Calculated properties

Crystal, Symmetry, Case, expt., Theory, Result
C16H10ZnN4S4, "C2, monoclinic", biaxially strained by +1% in the (010) plane, -, r²SCAN+D3(BJ), lattice constant a 22.77 Å; lattice constant b 4.913 Å; lattice constant c 8.010 Å; density 1.778 g/cm³; mean distance to the nearest neighbour 1.254 Å; shortest distance from H to its first shell of neighbours 1.082 Å
Mo2 Ta5, "C2/m, monoclinic", -, -, DFT-r2SCAN, lattice constant a 10.33 Å; lattice constant b 3.241 Å; lattice constant c 7.310 Å; density 15.06 g/cm³; mean distance to the nearest neighbour 2.746 Å; β of the conventional cell 98.92 °
Cu1 Sb3 Zr2, "P-4m2, tetragonal", -, a = 3.94 Å (powder X-ray diffraction), DFT-PBEsol, lattice constant a 3.879 Å; lattice constant c 8.552 Å; density 7.890 g/cm³; mean distance to the nearest neighbour 2.859 Å; shortest distance from Zr to its first shell of neighbours 2.917 Å; longest distance from Zr to its first shell of neighbours 3.071 Å
V3Se2Te4, P3m1, no spin, -, r²SCAN+D3(BJ), lattice constant a 3.477 Å; lattice constant c 20.44 Å; density 6.372 g/cm³; mean distance to the nearest neighbour 2.616 Å
Cl2 Ti1, "Fmm2, orthorhombic", biaxially strained by +0.5% in the (010) plane, "unstrained Cl2 Ti1 (C6, P-3m1): density 3.13 g/cm³", HSE06+D3, lattice constant a 3.238 Å; lattice constant b 12.79 Å; lattice constant c 5.596 Å; density 3.406 g/cm³; mean distance to the nearest neighbour 2.438 Å; shortest distance from Ti to its first shell of neighbours 2.438 Å
Rh5Co, P-3m1, +1% biaxial strain in the (0001) plane, -, DFT-PBEsol, lattice constant a 2.680 Å; lattice constant c 12.80 Å; density 11.96 g/cm³; mean distance to the nearest neighbour 2.609 Å; shortest distance from Rh to its first shell of neighbours 2.551 Å; longest distance from Rh to its first shell of neighbours 2.688 Å
As2 In4 N1 Sb1, "R3m, rhombohedral", -1% [0001] uniaxial strain, -, DFT-r2SCAN, lattice constant a 4.204 Å; lattice constant c 41.49 Å; density 5.841 g/cm³; mean distance to the nearest neighbour 2.484 Å; shortest distance from Sb to its first shell of neighbours 2.740 Å; longest distance from Sb to its first shell of neighbours 2.820 Å
Sc3Hf2ZrRu3Ir3, Imm2, -0.75% biaxial strain in the (010) plane, -, DFT-r2SCAN, lattice constant a 4.535 Å; lattice constant b 13.79 Å; lattice constant c 6.401 Å; density 12.14 g/cm³; mean distance to the nearest neighbour 2.773 Å; shortest distance from Sc to its first shell of neighbours 2.770 Å
In1 N1 Zr2, "P6_3/mmc, hexagonal", -, "a = 3.27, c = 14.83 Å (MAX phase), density 7.53 g/cm³ (theoretical density from lattice parameters)", DFT-r2SCAN, lattice constant a 3.293 Å; lattice constant c 14.89 Å; density 7.391 g/cm³; mean distance to the nearest neighbour 2.486 Å; shortest distance from Zr to its first shell of neighbours 2.274 Å; longest distance from Zr to its first shell of neighbours 2.274 Å
Na2 S1 Se3 Ta2, "P3m1, trigonal", -, -, DFT-HSE06, lattice constant a 3.476 Å; lattice constant c 14.79 Å; density 7.265 g/cm³; mean distance to the nearest neighbour 2.641 Å; shortest distance from Se to its first shell of neighbours 2.596 Å; longest distance from Se to its first shell of neighbours 2.926 Å
C2 N2 Ta1 Zr3, "R-3m, rhombohedral", biaxially strained by +1% in the (0001) plane, -, DFT-r2SCAN, lattice constant a 3.275 Å; lattice constant c 31.57 Å; density 8.608 g/cm³; mean distance to the nearest neighbour 2.287 Å; shortest distance from Zr to its first shell of neighbours 2.294 Å; longest distance from Zr to its first shell of neighbours 2.346 Å
Ag1 F1 Ra1 S1, "P4/nmm, tetragonal", +1.5% [001] uniaxial strain, -, DFT-HSE06, lattice constant a 4.319 Å; lattice constant c 9.692 Å; density 7.072 g/cm³; mean distance to the nearest neighbour 2.707 Å; shortest distance from F to its first shell of neighbours 2.719 Å; longest distance from F to its first shell of neighbours 3.054 Å
MnFe8Ni3, Pmmm, at 2.5 GPa, -, DFT-r2SCAN, lattice constant a 4.003 Å; lattice constant b 4.030 Å; lattice constant c 8.590 Å; density 8.121 g/cm³; mean distance to the nearest neighbour 2.452 Å; shortest distance from Ni to its first shell of neighbours 2.453 Å
Ag1 Au1 In5 Pd5, "Cm, monoclinic", biaxially strained by -0.5% in the (100) plane, -, DFT-r2SCAN, lattice constant a 9.679 Å; lattice constant b 5.616 Å; lattice constant c 9.025 Å; density 9.552 g/cm³; mean distance to the nearest neighbour 2.749 Å; shortest distance from Pd to its first shell of neighbours 2.719 Å
Mn4 Si7, "P-4c2, tetragonal", +0.8% [001] uniaxial strain, "unstrained Mn4 Si7 (Mn4 Si7 type, P-4c2): a = 5.534, c = 17.55 Å; unstrained Mn4 Si7 (tetragonal Mn4 Si7 type, P-4c2): density 5.186 g/cm³", DFT-r2SCAN, lattice constant a 5.448 Å; lattice constant c 17.28 Å; density 5.391 g/cm³; mean distance to the nearest neighbour 2.293 Å; shortest distance from Si to its first shell of neighbours 2.268 Å; longest distance from Si to its first shell of neighbours 2.873 Å
Rh1 S1 Sn1, "P2_1/c, monoclinic", -, -, DFT-r2SCAN, lattice constant a 6.236 Å; lattice constant b 6.210 Å; lattice constant c 6.265 Å; density 7.484 g/cm³; mean distance to the nearest neighbour 2.432 Å; β of the conventional cell 111.9 °